Simulation summary

At the DFT (PBEsol) level, InSbS2 in #123 (remark: without LO-TO splitting) shows a highest-frequency Γ mode without LO–TO splitting of 209 cm^-1.

At the MVS level, NaRhF6 in R-3 (+1% biaxial strain in the (0001) plane) shows a N(E) within ~0.2 eV of E_F of 0.890 states/eV per atom, a spin polarisation near the Fermi level of -100 % and a max. atomic spin moment m_s of 1.241 μB.

According to DFT (LDA), PbGeO3 in Pmmn has an electron effective mass m* of 0.42 mₑ.

According to hybrid DFT (HSE06), CaZnGe in #194 has a mean atomic volume of 22.0 Å³ per atom.

According to hybrid DFT (HSE06), ordered CdS0.6Te0.4 in #44 (-0.75% equibiaxial strain in (010)) has a longest Cd–neighbour distance in the first coordination sphere of 2.828 angstrom and an ε_⊥ (normal to the (010) plane) of 0.690 %.

At the DFT (r2SCAN) level, ordered In0.2Ga0.8Sb in #8 (remark: doubtful: the gap is so narrow that the bands may be inverted) shows an electron effective mass m* of 0.02 mₑ.

At the MACE-MPA-0 (machine-learned potential) level, La4PTe2O in #10 shows a heat of formation of -1.87 eV atom⁻¹.

At the rigid-ion Morse (force field) level, zinc(II) oxide in #156 (+1.2% uniaxial deformation along [11-20]) shows a mean atomic volume of 11.7 Å³ per atom. Experimentally, unstrained ZnO (P63mc) has a volume of 11.90 Å³/atom (293 K, diffraction).

According to PET-OMat-S (machine-learned potential), Hf3Rh in #63 (remark: without LO-TO splitting) has a highest-frequency Γ mode without LO–TO splitting of 162 cm^-1.

At the hybrid DFT (HSE06) level, Be2CuInTe4 in I-42m shows an elastic tensor component C33 of 89.32 GPa, an elastic tensor component C44 of 37.57 GPa, a Poisson's ratio (Voigt–Reuss–Hill average) of 0.274, an aggregate compressional wave velocity V_P of 4.102 km s⁻¹, a v_t (polycrystal) of 2.287 km s⁻¹ and a Debye temperature from elastic wave velocities of 255.0 K.

According to DFT (LDA), barium thioaluminate in #97 has a computed smallest valence-to-conduction band gap at the same k-point of 3.607 eV. When BaAl2S4 (cubic, Pa-3) is measured, the band gap is 4.1 eV.

At the r2SCAN+rVV10 level, cubic double perovskite strontium zinc tungstate shows an electron effective mass m* of 1.63 mₑ.